compound & symmetry & system & theory & remark & result & measured \\
\hline
Ba$_{2}$CoGe & R3m & - & HSE06 & doubtful: it includes the strain energy of another functional's geometry & formation energy 0.0 eV/atom & - \\
Cr$_{2}$ReTa$_{4}$W & Pmm2 & - & PBEsol+DMFT & - & largest local d moment surviving at long times in the paramagnet 0.330 Bohr magnetons; largest instantaneous d-shell magnetic moment 1.952 Bohr magnetons; effective mass enhancement 1.180 & - \\
ordered CoZnSn$_{0.5}$Ge$_{0.5}$ & Cm & 2 + 2 superlattice & r2SCAN & - & average volume per atom 16 A^3/atom & - \\
BCCo$_{2}$La & I4mm & - & PBEsol & - & theoretical energy band gap 0.0 eV & - \\
O$_{4}$SiW & I4$_{1}$md & - & MS1 & doubtful: it includes the strain energy of another functional's geometry & formation energy -2.0 eV/atom & - \\
TiVN2 & R-3m & 2 + 2 superlattice & r2SCAN & - & density of states N(E) averaged over approximately E$_{F}$ ± 0.4 eV 0.608 states/eV per atom & - \\
indium monoselenide & Pnnm & - & r2SCAN & - & electron effective mass 0.26 m_0 & InSe (phase not stated): electron mass = 0.143 m_e \\
InSe$_{2}$Sm & R$\bar{3}$m & - & PBEsol & - & density of states N(E) averaged over approximately E$_{F}$ ± 0.4 eV 2.195 states/eV per atom; degree of spin polarisation around E$_{F}$ 80.67 %; maximum atom-resolved spin moment 5.320 Bohr magnetons & - \\
La2Y2PTeSe2 & Pm & 1 + 1 superlattice & MACE-MPA-0 (machine-learned potential) & - & average volume per atom 27 A^3/atom & - \\
cubic calcium zirconate & Pm$\bar{3}$m & - & rigid-ion Morse (force field) & - & average volume per atom 14 A^3/atom & volume = 12.99 Å³/atom (diffraction) \\
Cr3Si-type AlMo$_{3}$ & - & - & r2SCAN & - & average volume per atom 15 A^3/atom & - \\
CoGe$_{2}$NiZr$_{2}$ & Pmc2$_{1}$ & 1 + 1 superlattice & r2SCAN & - & formation energy -0.7 eV/atom & - \\